Calculated properties

According to PET-OMAD-S (machine-learned potential), Ag5Ga3 [C2/m] has a volume of 16.4 Å³/atom. At the WC level, Mg4La2AuAg [Amm2] (Amm2 ordering, 44% unlike pairs) (remark: doubtful: it includes the strain energy of another functional's geometry) shows an energy relative to the Amm2 order with 67% unlike pairs of -1.054 meV/atom. According to DFT (PBEsol), La2NiGaO6 [C2/m] (AFM, alternating (110) planes) has a net moment of 0.00 μB/atom. At the DFT (r2SCAN) level, Sc2Al3SiGe [P-1] shows a volume of 17.3 Å³/atom. At the DFT (PBEsol) level, ScAsSb [P4/nmm] (remark: without LO-TO splitting) shows a top optical phonon of 214 cm-1. At the SOGGA level, Pb3SnS4 [C2/m] (C2/m ordering, 46% unlike pairs) shows an energy of formation of -0.51 eV/atom. At the LAK level, L12 Mn3Ge (biaxial ε_∥ = +0.8%, (111) plane) shows a density of states within about 0.2 eV of the Fermi level of 0.862 states/eV per atom, a mean Fermi velocity of 3.164 10⁵ m/s, a spin polarisation near the Fermi level of -23.40 % and a largest spin moment on one atom of 3.386 μB. Experimentally, unstrained Mn3Ge (Pm-3m) has an ordered moment of 0.87 μB (powder, for Mn, saturation magnetisation per Mn). According to DFT (PBEsol), Y2Sc2O [P4/mmm] (at 6 GPa) has a volume of 19.3 Å³/atom. According to DFT (PBEsol), MnFePtCo [Imm2] (-3.6% uniaxial strain along [100]) has a net moment of 0.00 μB/atom. At the WC level, PdNi3S4 [P-43m] shows a density of states within about 0.2 eV of the Fermi level of 0.910 states/eV per atom. At the DFT (LDA) level, WSeBr2I2 [P1] shows a calculated smallest direct gap of 0.653 eV. According to DFT (r2SCAN), Ti3Cu4SiGe [P-6] has a volume of 13.8 Å³/atom. According to DFT (r2SCAN), Hg2Zn3S2Te3 [R3m] has a lattice constant a of 4.262 Å, a lattice constant c of 52.47 Å, a density of 6.304 g/cm³, a mean distance to the nearest neighbour of 2.532 Å, a shortest distance from Zn to its first shell of neighbours of 2.313 Å and a longest distance from Zn to its first shell of neighbours of 2.634 Å. At the DFT (LDA) level, Hf3TiAu6 [Amm2] shows a calculated band gap of 0.00 eV. At the PET-OMat-S (machine-learned potential) level, Hf4FeCu3 [Pmmm] shows an energy of formation of -0.17 eV/atom. At the SevenNet-0 (machine-learned potential) level, Ru2CoNiSi4 [Cmmm] (biaxial ε_∥ = +1%, (010) plane) shows an energy relative to the unstrained cell of 1.820 meV/atom and a mean in-plane stress, positive in tension of 2.390 GPa. At the PET-MAD-S 1.6 (machine-learned potential) level, FrRb2SbTe4 [I-42m] shows a volume of 45.8 Å³/atom. At the DFT (r2SCAN) level, YMnFeGe2 [I-4m2] (biaxial ε_∥ = +0.75%, (001) plane) (remark: doubtful) shows an orbital moment of the most magnetic element of 0.013 μB, an energy relative to the unstrained cell of 1.186 meV/atom and a mean in-plane stress, positive in tension of 1.362 GPa. According to hybrid DFT (HSE06), Pb6SSe4Te [P3m1] has a calculated smallest direct gap of 0.853 eV. According to DFT (r2SCAN), InAl3N2P2 [P3m1] has an energy of formation of -0.59 eV/atom. According to WC, tetragonal scheelite BiVO4 [I41/a] (biaxial ε_∥ = +0.8%, (001) plane) has a mean electron mass of 1.06 m_e. According to DFT (PBEsol), InHgO [Cmme] has an energy of formation of -0.17 eV/atom. According to HSE12s, Sc3As2Se [P-3m1] has a calculated band gap of 0.00 eV. According to OFR2, Rh2NiAgAl4 [Amm2] (at 10 GPa) has a density of states within about 0.2 eV of the Fermi level of 0.399 states/eV per atom. At the PBEsol+DMFT level, Cu8FeCo [Cmmm] shows a largest lasting moment of a d shell in the paramagnet of 2.443 μB and a largest instantaneous moment of a d shell of 2.663 μB. According to r2SCAN+D3(BJ), TiPt2SSe5 [Cm] has a lattice constant a of 18.37 Å, a lattice constant b of 3.629 Å, a lattice constant c of 5.764 Å, a density of 7.477 g/cm³, a mean distance to the nearest neighbour of 2.467 Å and a β of the conventional cell of 91.07 °. According to DFT (LDA), Y3Ru2Pb [P4/mmm] has a density of states within about 0.2 eV of the Fermi level of 0.583 states/eV per atom. According to DFT (LDA), Au2Pt7 [P-31m] (remark: without LO-TO splitting) has a top optical phonon of 178 cm-1. According to DFT (r2SCAN), CdZn3PbO6 [R3m] has an energy of formation of -1.29 eV/atom. At the MEAM (force field) level, MnFeNi6 [P4/mmm] shows an elastic constant C44 of 100.8 GPa, a Poisson's ratio (Hill average) of 0.305, a longitudinal speed of sound in a polycrystal of 5.830 km/s, a transverse speed of sound in a polycrystal of 3.088 km/s and an elastic Debye temperature of 458.3 K. At the hybrid DFT (HSE06) level, LiCuZnHfS4 [P222] (+1% uniaxial strain along [010]) shows a volume of 20.7 Å³/atom. According to DFT (r2SCAN), Au6In2Sb [C2/m] (remark: doubtful: it relaxed to a cell whose proportions differ from the given one's by over 8%) has a density of states within about 0.2 eV of the Fermi level of 0.297 states/eV per atom.